CuInTeS in I212121 by HSE06 → calculated Eg^dir 0.81 eV, calculated band gap with SOC 0.68 eV
orthorhombic AgAlO2 in Pna21, #33 by HSE06 → calculated Eg^dir 2.60 eV, volumetric mass density 5.39 g cm⁻³, formation energy with respect to competing phases 43 meV per atom
stannite-type Ag2ZnSnS4 by HSE06 → calculated Eg^dir 1.34 eV
ilmenite CdSnO3 in R-3, #148 by HSE06 → calculated Eg^dir 2.91 eV, volumetric mass density 7.14 g cm⁻³, formation energy with respect to competing phases 5 meV per atom; vs observed: band gap = 3.07 eV (ilmenite); CdSnO3 (perovskite type, Pnma): density = 7.615 g/cm³ (X-ray cell volume)
wurtzite-derived orthorhombic ZnSnN2 in Pna21, #33 by HSEsol → calculated Eg^dir 1.43 eV, volumetric mass density 6.71 g cm⁻³, formation energy with respect to competing phases -63 meV per atom
TiVO4 in I41md by r²SCAN+U → calculated Eg^dir 0.76 eV
orthorhombic LuAl3C3 in Pbca, #61 by HSE06 → calculated Eg^dir 0.73 eV
monoclinic K2AsS3 in C2/m, #12 by HSE06 → calculated Eg^dir 3.05 eV
monoclinic ordered Ga0.25Al0.75N in Pm, #6 by HSE06 → calculated Eg^dir 4.95 eV, calculated band gap with SOC 4.95 eV, volumetric mass density 4.04 g cm⁻³, formation energy with respect to competing phases 4 meV per atom; vs observed: Ga0.25Al0.75N (alloy, P63mc): band gap = 5.2 eV (film, doped, 295 K, photoluminescence)
orthorhombic HgGaSbTe in I212121, #24 by HSEsol → calculated Eg^dir 0.42 eV, calculated band gap with SOC 0.17 eV, volumetric mass density 6.96 g cm⁻³, formation energy with respect to competing phases 19 meV per atom
cubic ordered SrSe0.25S0.75 in Pm-3m, #221 by HSE06 → calculated Eg^dir 3.36 eV, calculated band gap with SOC 3.28 eV, volumetric mass density 3.84 g cm⁻³, formation energy with respect to competing phases 11 meV per atom
tetragonal SrMg2UN4 in I-42m, #121 by HSE06 → calculated Eg^dir 1.66 eV
tetragonal Mg2SnSiAs4 in I-4, #82 by HSE06 → calculated Eg^dir 1.90 eV
KCrV2O7 in P2/c by r²SCAN+U → calculated Eg^dir 1.90 eV
rhombohedral InSiSe3 in R-3, #148 by HSE06 → calculated Eg^dir 2.10 eV
RbNa2Ca2Nb5O16 in P4/mmm by HSE06 → calculated Eg^dir 3.74 eV, volumetric mass density 4.41 g cm⁻³, formation energy with respect to competing phases 37 meV per atom
NaSmSe2 in R-3m by HSE06 (remark: 4f levels left out) → calculated Eg^dir 3.47 eV
orthorhombic CuCdAlTe3 in C2221, #20 by HSEsol → calculated Eg^dir 1.92 eV, calculated band gap with SOC 1.68 eV, volumetric mass density 5.59 g cm⁻³, formation energy with respect to competing phases 13 meV per atom
CaGeO3 in C2/c by HSE06 → calculated Eg^dir 5.07 eV
Ruddlesden–Popper Ba3Zr2O7 by HSE06 → calculated Eg^dir 4.85 eV
MgBeSe2 in I-42d by HSE06 → calculated Eg^dir 3.62 eV
monoclinic Cu2CdSnSe3S in Cm, #8 by HSE06 → calculated Eg^dir 0.76 eV
rhombohedral CdZnTeSe in R3m, #160 by HSE06+D3 → calculated Eg^dir 1.72 eV, volumetric mass density 5.78 g cm⁻³, formation energy with respect to competing phases 32 meV per atom
KNa2Sb in Fm-3m by HSE06 → calculated Eg^dir 1.41 eV; vs observed: band gap = 1.0 eV (cubic, p-type photocathode)
spinel Ag2MoO4 by HSE06 → calculated Eg^dir 3.60 eV; vs observed: optical gap = 3.38 eV (the highest of five samples, the lowest being 3.30 eV, at an unstated temperature, by diffuse reflectance, on a powder)
scheelite-type CaMoO4 in I41/a, #88 by r²SCANh → calculated Eg^dir 4.73 eV, calculated band gap with SOC 4.72 eV, volumetric mass density 4.29 g cm⁻³, formation energy with respect to competing phases -188 meV per atom; vs observed: band gap = 3.87 eV (powder, optical band gap), band gap = 3.79 eV (tetragonal scheelite, powder, UV-vis diffuse reflectance), density = 4.3 g/cm³ (powellite)
tetragonal K3NbO4 in I-42m, #121 by HSE06 → calculated Eg^dir 5.10 eV, calculated band gap with SOC 5.06 eV, volumetric mass density 2.61 g cm⁻³, formation energy with respect to competing phases 24 meV per atom
Li2ThTe3 in C2/m by r²SCANh → calculated Eg^dir 2.16 eV, calculated band gap with SOC 2.01 eV, volumetric mass density 5.82 g cm⁻³, formation energy with respect to competing phases -5 meV per atom
MnScO3 in P21/c by HSE06 → calculated Eg^dir 2.90 eV
hexagonal ZnWN2 in P63mc, #186 by r²SCANh → calculated Eg^dir 1.95 eV, calculated band gap with SOC 0.40 eV, volumetric mass density 10.99 g cm⁻³, formation energy with respect to competing phases 4 meV per atom
Hf(CN2)2 in Pbcn by HSEsol → calculated Eg^dir 3.73 eV, volumetric mass density 3.78 g cm⁻³, formation energy with respect to competing phases 49 meV per atom
orthorhombic YCrB4 in Pbam, #55, without spin polarization by r²SCAN → calculated Eg^dir 0.38 eV; vs observed: YCrB4 (orthorhombic YCrB4 type, Pbam): band gap = 0.2 eV (300 K, X-ray absorption and emission spectroscopy)